First-principles data

At the DFT-HSE06 level, monoclinic Ni₄CdSb [C2/m] (remark: doubtful) shows a density of states within about 0.2 eV of the Fermi energy of 0.434 states/eV per atom.
At the DFT-r2SCAN level, monoclinic PbGe [Cm] (at 3 GPa) shows a computed bandgap of 0.00 eV.
According to OFR2, orthorhombic NbWAl [Imma] has a volume of 16.3 A^3/atom.
At the DFT-r2SCAN level, tetragonal SrZn₂InGa [I4mm] shows a volume of 22.1 A^3/atom.
According to DFT-HSE06, tetragonal Fe₆Pt₄NiPd [I4/mmm] has a net spin moment of 1.87 μ_B/atom.
According to DFT-HSE06, tetragonal BeZnSn₂As₄ [I4̄2m] has a computed smallest direct gap of 0.932 eV and a mh* (harmonic average over directions) of 0.137 mₑ.
According to DFT-HSE06, tetragonal Pt₃P₂ [P4̄m2] has a volume of 15.4 A^3/atom.
According to DFT (LDA), trigonal InAl₂N₃ [P3m1] (at 3 GPa) has a volume of 11.6 A^3/atom.
At the AM05 level, hexagonal Ti₂S [P6₃/mmc] shows a volume of 15.6 A^3/atom. Experiment gives Ti2S (Pnnm) a volume of 14.72 Å³/atom (diffraction).
According to r2SCAN+D3(BJ), tetragonal Na₂Bi₂O₂SSe [P4mm] (remark: without LO-TO splitting) has a highest-frequency Γ mode without LO–TO splitting of 456 cm^-1.
According to HSEsol, monoclinic Li₂PtO₃ [C2/m] (at 15 GPa) has a computed smallest direct gap of 3.914 eV. Experimentally, Li2PtO3 (C2/m) at ambient pressure has a band gap of 2.3 eV (UV-visible reflectance).
According to evGW0@r2SCAN, wurtzite SiC (-1.2% uniaxial deformation along [11̄00]) has a computed bandgap of 3.16 eV. In experiments on unstrained SiC (2H, P63mc), the band gap is 3.2 eV.